Q: What does r2SCAN meta-GGA give for Al$_{2}$Ga$_{2}$In$_{2}$PN$_{5}$ (C2, monoclinic)?
A: The volume is 14 Å³ per atom.

Q: What does PET-OMAD-S (machine-learned potential) give for Ag$_{6}$AsPTe$_{8}$ (Pm, monoclinic)?
A: The volume is 30 Å³ per atom.

Q: What does DFT (PBEsol) give for K$_{2}$TeCl$_{4}$I$_{2}$ (I4/mmm, tetragonal)?
A: The volume is 33 Å³ per atom.

Q: What does DFT (PBEsol) give for Al2BN2P (P3m1)?
A: The volume is 11 Å³ per atom.

Q: What does DFT (PBEsol) give for PtCr$_{2}$WC (P4/mmm, tetragonal)?
A: The volume is 12 Å³ per atom.

Task: estimate the DFT (PBEsol) result for wurtzstannite HgCu$_{2}$GeS$_{4}$ (pressure: 12 GPa).
Answer: volume 17 Å³ per atom
Measurements on HgCu2GeS4 (I-42m) at ambient pressure find a volume of 19.84 Å³/atom (diffraction).

Q: What does r2SCAN meta-GGA give for Al$_{8}$Ni$_{2}$Rh$_{4}$IrAg (Imm2, orthorhombic)?
A: The volume is 13 Å³ per atom.

Task: estimate the PET-MAD-S 1.6 (machine-learned potential) result for PdCaO$_{3}$ (P6$_{3}$/mmc, hexagonal) (pressure: 8 GPa).
Answer: volume 12 Å³ per atom

Task: estimate the LDA+U result for AlCr$_{2}$ScO$_{6}$ (R3, rhombohedral) (under uniaxial strain of +0.8% in the [0001] direction).
Answer: volume 10 Å³ per atom

Q: What does rVV10 give for C8H8OSe2 (P-1) (at 0.5 GPa) (remark: doubtful: the cell isn't fully relaxed)?
A: The volume is 10 Å³ per atom.

Q: What does rigid-ion Morse (force field) give for Zn$_{4}$Li$_{10}$O$_{9}$ (P4$_{2}$/nmc, tetragonal) (ε$_{biax}$ = +1% in the (001) plane)?
A: The volume is 10 Å³ per atom.

Task: estimate the r2SCAN meta-GGA result for ZrO$_{2}$ (Pca2$_{1}$, orthorhombic).
Answer: volume 11 Å³ per atom
In experiments on it, the volume is 11.28 Å³/atom (diffraction).